Simulation summary

CdCl2 in R-3m
functional: PBE+D3(BJ)
volume per atom: 25.0 Å3/atom
observed: volume 24.94 Å³/atom (diffraction)

Pd2ScHg in Fm-3m
functional: GGA-PBEsol
volume per atom: 17.1 Å3/atom

CaAl2 in P6/mmm, started as P6/mmm
functional: r²SCAN
DOS within ~0.2 eV of E_F: 0.419 states/eV per atom
Fermi-surface average of v_F: 7.782 10⁵ m/s

alpha-PbO2-type SnO2 in Pbcn
functional: GGA-PBEsol
crystallographic density D_x: 6.990 g/cm³
mean distance to the closest neighbouring atom: 2.041 angstrom
a-axis lattice constant: 4.743 angstrom
lattice parameter b: 5.752 angstrom
cell length c: 5.249 angstrom
average distance from the Sn site to its 6 nearest neighbors: 2.075 angstrom
observed: a = 4.714, b = 5.727, c = 5.214 Å (powder, X-ray diffraction, on the paper's own axes); SnO2 (tetragonal, P42/mnm): density 7 g/cm³

cubic LaAlO3 in Pm-3m, +1.12% shear strain between [001] and [110]
functional: GGA-PBE
electron band mass: 0.59 m_0

NbCrCSi in P4/mmm
functional: GGA-PBE
crystallographic density D_x: 5.926 g/cm³
mean distance to the closest neighbouring atom: 2.289 angstrom
a-axis lattice constant: 3.238 angstrom
cell length c: 4.946 angstrom
average distance from the Cr site to its 6 nearest neighbors: 2.351 angstrom

LaYO3 in P3m1, +2.4% uniaxial strain along [1-100], other dimensions held
functional: GGA-PBE
static k value: 27.4
observed: LaYO3 (Pnma): static permittivity 29 (film, La2O3 and Y2O3 combined 1:1)

NbCoNiAl in P4mm
functional: PET-OMat-S (machine-learned potential)
formation energy per atom: -0.40 eV/atom

FeCoMn2 in Fm-3m
functional: GGA-PBEsol
volume per atom: 10.8 Å3/atom

HfO2 in I4/m
functional: GGA-PBEsol
elastic tensor component C44: 31.33 GPa
polycrystalline Poisson's ratio ν (Hill average): 0.316
longitudinal sound velocity v_l (polycrystalline): 4.539 km/s
v_t (polycrystal): 2.354 km/s
Θ_D (elastic): 325.2 K
observed: HfO2 (P21/c): Debye temperature 484 K (polycrystal, from elastic constants, from sonic-resonance elastic moduli); HfO2 (phase not stated): Poisson's ratio 0.2

HfZr2TiN4 in Pmm2, -1.5% biaxial strain in the (001) plane
functional: MACE-MPA-0 (machine-learned potential)
ΔE vs. the undeformed cell: 7.817 meV atom⁻¹
mean in-plane stress (negative in compression): -7.386 GPa

Ba2Hf2Se3Te3 in P-6m2, at 1 GPa
functional: MS2
DOS within ~0.2 eV of E_F: 0.260 states/eV per atom

HfTiSe2Te2, 2D slab, -2% biaxial strain in its plane
functional: GGA-PBE
remark: doubtful
WF: 4.93 eV

CsCl-type YAg
functional: PET-OMat-S (machine-learned potential)
shear modulus (VRH average): 27.96 GPa
Young's modulus E in the Hill approximation: 73.20 GPa
elastic tensor component C11: 96.31 GPa
elastic tensor component C12: 47.71 GPa
elastic tensor component C44: 30.70 GPa
polycrystalline Poisson's ratio ν (Hill average): 0.309
observed: C11 102.4 GPa (300 K, experiment quoted from Morris et al. 2004), C12 54 GPa (300 K, experiment quoted from Morris et al. 2004), C44 37.2 GPa (300 K, experiment quoted from Morris et al. 2004)

K2SnCSiO7 in P21/m
functional: GGA-PBE
remark: doubtful: it includes the strain energy of another functional's geometry
formation energy per atom: -1.89 eV/atom

In3Al2BN6 in P31m
functional: PET-OMat-S (machine-learned potential)
elastic tensor component C44: 71.63 GPa
polycrystalline Poisson's ratio ν (Hill average): 0.287
longitudinal sound velocity v_l (polycrystalline): 6.913 km/s
v_t (polycrystal): 3.776 km/s
Θ_D (elastic): 543.1 K